Simulation summary

[PET-OMAD-S (machine-learned potential)] β-Y2Si2O7 (C2/m) (remark: without LO-TO splitting): top zone-centre optical mode = 1053 cm⁻¹
[MACE-MPA-0 (machine-learned potential)] TiTa2Ru3 (P4/mmm) (remark: without LO-TO splitting): top zone-centre optical mode = 259 cm⁻¹
[r²SCAN] AgCu2Al (P-3m1) (remark: without LO-TO splitting): top zone-centre optical mode = 323 cm⁻¹
[PET-MAD-S 1.6 (machine-learned potential)] Sr2ZnP2 (I4/mmm) (remark: without LO-TO splitting): top zone-centre optical mode = 416 cm⁻¹
[GGA-PBEsol] WSiC2 (P63mc) (remark: without LO-TO splitting): top zone-centre optical mode = 781 cm⁻¹
[GGA-PBEsol] silver bismuth telluride (AgBiTe2) (R-3m) (remark: without LO-TO splitting): top zone-centre optical mode = 117 cm⁻¹
[GGA-PBEsol] Al2NP (R3m) (remark: without LO-TO splitting): top zone-centre optical mode = 641 cm⁻¹
[GGA-PBEsol] NaCl-type strontium oxide, +0.5% biaxial strain in the (111) plane (remark: without LO-TO splitting): top zone-centre optical mode = 202 cm⁻¹ [lab value: unstrained SrO (Fm-3m): highest zone-centre phonon 227 cm⁻¹ (infrared dielectric response)]
[GGA-PBEsol] strontium nitride iodide (Sr2NI) (R-3m) (remark: without LO-TO splitting): top zone-centre optical mode = 351 cm⁻¹
[r²SCAN] AlB2-type hafnium diboride, at 5 GPa (remark: without LO-TO splitting): top zone-centre optical mode = 835 cm⁻¹
[PET-OMAD-S (machine-learned potential)] PdS (P42/mmc) (remark: without LO-TO splitting): top zone-centre optical mode = 412 cm⁻¹ [lab value: PdS (tetragonal PdS, P42/m): highest zone-centre phonon 400.1 cm⁻¹ (ceramic, 10 K, Raman scattering)]
[r²SCAN+rVV10] cubic lead fluoride (remark: without LO-TO splitting): top zone-centre optical mode = 257 cm⁻¹ [lab value: highest zone-centre phonon 257 cm⁻¹ (300 K, Raman scattering)]
[GGA-PBEsol] Al3PAs2 (P3m1), +1% biaxial strain in the (10-10) plane (remark: without LO-TO splitting): top zone-centre optical mode = 418 cm⁻¹
[LDA] ZrCoAs (F-43m) (remark: without LO-TO splitting): top zone-centre optical mode = 264 cm⁻¹
[Stillinger-Weber (force field)] zinc telluride (ZnTe), -0.8% biaxial strain in the (001) plane (remark: without LO-TO splitting): top zone-centre optical mode = 282 cm⁻¹ [lab value: unstrained ZnTe (zinc blende, F-43m): highest zone-centre phonon 177 cm⁻¹ (single crystal, 300 K, off-resonance Raman)]
[GGA-PBEsol] fluorite-type cobalt disilicide, +2% uniaxial strain along [110] (remark: without LO-TO splitting): top zone-centre optical mode = 350 cm⁻¹